First-principles data

La9Ni2Sb8 (space group P31m)
functional: r2SCAN
formation energy from the elements: -1.24 eV/atom

Tl6Ni5O2(PO4)4 (space group P-1)
functional: r²SCAN+U
volume: 15.0 Å³ per atom

Heusler Pd2MnSn
functional: r²SCAN+rVV10
volume: 16.1 Å³ per atom
experiment: volume 16.25 Å³/atom (diffraction)

BaMnTeO6 (space group Imma)
functional: r²SCAN+U
volume: 13.4 Å³ per atom